r²SCANh predicts that FeOCl (Pmmn) has a computed electronic band gap of 2.69 eV. When it is measured, the band gap is 1.9 eV.
B3LYP gives post-perovskite CaIrO₃ a computed electronic band gap of 1.57 eV. As measured, it has a band gap of 0.34 eV (post-perovskite, resistivity).